How well do first-principles methods describe CaCoSi (P4/nmm)?

### Lattice constant c
| source | value | notes |
|---|---|---|
| DFT (PBEsol) | 7.287 Å | calculated |
| r2SCAN meta-GGA | 7.682 Å | calculated |
| experiment | 7.089 Å | X-ray diffraction |

### Lattice constant a
| source | value | notes |
|---|---|---|
| r2SCAN meta-GGA | 3.864 Å | calculated |
| DFT (PBEsol) | 3.865 Å | calculated |
| experiment | 3.977 Å | X-ray diffraction |